First-principles data

| Compound | Space group | Method | Mean atomic volume [A^3/atom] | expt. |
|---|---|---|---|---|
| trigonal MoInO | P-3 | r2SCAN meta-GGA | 17 | - |
| cubic W<sub>3</sub>Zn<sub>2</sub>O<sub>8</sub> | P2<sub>1</sub>3 | r2SCANh | 12 | - |
| C14 Ni<sub>3</sub>W<sub>2</sub>Si | - | r2SCAN meta-GGA | 12 | - |
| MgZrAs2Se6 | P1 | r2SCAN+rVV10 | 26 | - |
| monoclinic Pd<sub>5</sub>As<sub>3</sub> | P2<sub>1</sub>/m | r2SCAN+rVV10 | 16 | - |
| orthorhombic CoWNb | Imma | r2SCAN meta-GGA | 15 | - |
| triclinic NiTl<sub>2</sub>GeO<sub>5</sub> | P1 | r2SCAN+U | 15 | - |
| orthorhombic AlNiBa<sub>2</sub>N<sub>3</sub> | Pmc2<sub>1</sub> | r2SCAN meta-GGA | 18 | - |
| cubic CuRhRaH<sub>6</sub> | P2<sub>1</sub>3 | r2SCAN meta-GGA | 12 | - |
| orthorhombic RhMnCuO<sub>4</sub> | Imma | HSE06+D3 | 10 | - |
| tetragonal V<sub>6</sub>Ti<sub>2</sub>LaSr<sub>7</sub>O<sub>24</sub> | P4mm | r2SCAN meta-GGA | 12 | - |
| hexagonal Ge<sub>5</sub>OSe<sub>4</sub> | P6<sub>3</sub>/mmc | r2SCAN+rVV10 | 24 | - |
| monoclinic CoAg<sub>4</sub>S<sub>3</sub> | Pc | r2SCAN+rVV10 | 18 | - |
| TaNbMn4Sn2 | P4/mmm | r2SCAN meta-GGA | 16 | - |
| triclinic Al<sub>2</sub>O<sub>4</sub> | P-1 | r2SCAN meta-GGA | 9 | Al2O4 (Pnma): volume = 9.87 Å³/atom (diffraction) |
| cubic Au<sub>2</sub>MnZr | F-43m | r2SCAN meta-GGA | 18 | - |